Calculated properties

| Compound | Symmetry | System | experimental value | Method | Result |
|---|---|---|---|---|---|
| wurtzite OZn | - | (0001) plane strained biaxially by -1.5% | unstrained OZn (zincite, P63mc): electron mobility = 200 cm²/(V s) (lattice mobility) | PBEsol on HSE06 bands with spin–orbit coupling | one-third of the trace of the electron mobility tensor at room temperature 312.2 cm² V⁻¹ s⁻¹; average electron mobility μe parallel to the strain plane at room temperature 326.1 cm² V⁻¹ s⁻¹; 300 K electron mobility, perpendicular to the plane of strain 284.5 cm² V⁻¹ s⁻¹ |
| NaCl-type InTe | - | (111)-plane biaxial strain: -3%, cell clamped out of plane | unstrained InTe (tetragonal TlSe-type, I4/mcm): band gap = 0.4 eV (77 K, scanning tunnelling spectroscopy) | DFT-r2SCAN | calculated band gap Eg 0.0 eV |
| TiRhCoAl intermetallic | P4mm | - | - | DFT-PBE | mean atomic volume 13 Å³ per atom |
| ClO3Rb | R3m | - | - | GW (G0W0 from PBEsol) | calculated direct gap Eg,dir 8.669 eV |